DFT results

Task: estimate the MACE-MPA-0 (machine-learned potential) result for HgO2 [Pa-3] (at 10 GPa).
Answer: atomic volume 13 Å³ per atom
As measured, HgO2 (Pbca) at ambient pressure has a volume of 14.62 Å³/atom (diffraction).

Q: What does rVV10 give for Co1 Pt1 Se4 [P2/m, monoclinic] ([010] axis strained uniaxially by -1.5%)?
A: The lowest zone-centre optic mode frequency (negative when imaginary) is 106.4 cm⁻¹.

Q: What does EAM (force field) give for WAgNi4 [F-43m]?
A: The isotropic aggregate VP is 4.817 km/s, the polycrystalline shear wave velocity is 2.475 km/s and the θD from elastic constants is 352.2 K.

Q: What does bond-order (force field) give for CdZn4Te5 [P3m1] (-2% biaxial strain in the (0001) plane)?
A: The atomic volume is 28 Å³ per atom.

Q: What does DD-RSH-CAM give for SbF3 [Ama2]?
A: The calculated lowest direct bandgap is 8.048 eV.

Task: estimate the hybrid DFT (HSE06) result for Cd1 Mg1 S3 Zn1 [Cm, monoclinic].
Answer: calculated lowest direct bandgap 2.989 eV

Task: estimate the DFT (PBEsol) result for Nb2 O6 Pb1 [C2/m, monoclinic] (+3% biaxial (001) strain at constant perpendicular cell length).
Answer: E_strain 20.52 meV atom⁻¹ and direction-averaged in-plane stress σip (positive for tension) 7.048 GPa

Task: estimate the r²SCANh result for Ba2PI [R3m].
Answer: calculated lowest direct bandgap 2.206 eV

Task: estimate the WC result for Cl6 Ge1 K2 [I4/m, tetragonal] (remark: doubtful: it includes the strain energy of another functional's geometry).
Answer: ΔEf -1.4 eV per atom

Q: What does DFT (r2SCAN) give for RbMgSb [P4/nmm] (at 1 GPa)?
A: The calculated band gap is 1.5 eV.

Task: estimate the hybrid DFT (HSE06) result for Rh5Zn [P4/mmm] (+2.4% biaxial strain in the (001) plane, other dimensions held) (remark: without LO-TO splitting).
Answer: highest-frequency Γ mode without LO–TO splitting 214 cm⁻¹

Task: estimate the DFT (r2SCAN) result for Sc2SiS [R-3m].
Answer: ΔEf -1.4 eV per atom

Task: estimate the DFT (PBEsol) result for C1 Si3 Sn2 [Imm2, orthorhombic] (-1.5% equibiaxial strain in (100)).
Answer: lowest zone-centre optic mode frequency (negative when imaginary) 53.14 cm⁻¹

Q: What does DFT (r2SCAN) give for C1 Sn3 [P-3m1, trigonal] (remark: without LO-TO splitting)?
A: The highest-frequency Γ mode without LO–TO splitting is 576 cm⁻¹.

Task: estimate the TM result for β-Si3N4 [P6_3/m, hexagonal] (+1% equibiaxial strain in (0001)).
Answer: E_strain 3.458 meV atom⁻¹ and direction-averaged in-plane stress σip (positive for tension) 5.555 GPa

Task: estimate the DFT (PBEsol) result for Ga3PAsSb [P3m1].
Answer: atomic volume 24 Å³ per atom